DFT results

Compound & Symmetry & Case & Method & E$_{vac}$ − E$_{VBM}$ [eV] & measured \\
\hline
PdHf$_{7}$O$_{16}$ & C2/c & (221) slab & DFT (r2SCAN) & 6.53 & - \\
BeGeAs2 & P41212 & (100) surface & DFT (r2SCAN) & 5.24 & - \\
CaLu$_{2}$O$_{4}$ & Cmcm & (130) slab & DFT (r2SCAN) & 4.33 & - \\
Ca$_{4}$LaAsSe$_{4}$ & I4/m & (310) slab & r²SCAN+rVV10 & 3.83 & - \\
BaWS$_{4}$ & I4$_{1}$/acd & (101) slab & r²SCAN+rVV10 & 6.08 & - \\
zinc tin phosphide & R$\bar{3}$m & (0001) slab & r²SCAN+rVV10 & 5.27 & ZnSnP2 (I-42d): ionisation energy 5.2 eV \\
AgCu2PS4 & Pmn21 & (010) surface & DFT (r2SCAN) & 5.34 & - \\
Ca$_{3}$TiO$_{5}$ & P4/mmm & (110) slab & DFT (r2SCAN) & 5.67 & - \\
Ca$_{4}$Bi$_{6}$O$_{13}$ & Amm2 & (010) slab & DFT (r2SCAN) & 4.94 & - \\
K$_{2}$HfTe$_{3}$ & C2/m & (10$\bar{1}$) slab & r²SCAN+rVV10 & 4.72 & - \\
Rb$_{2}$ZnSiO$_{4}$ & I$\bar{4}$ & (100) slab & r²SCAN+rVV10 & 4.16 & - \\
Rb2MgH4 & Pnma & (001) surface & DFT (r2SCAN) & 4.36 & - \\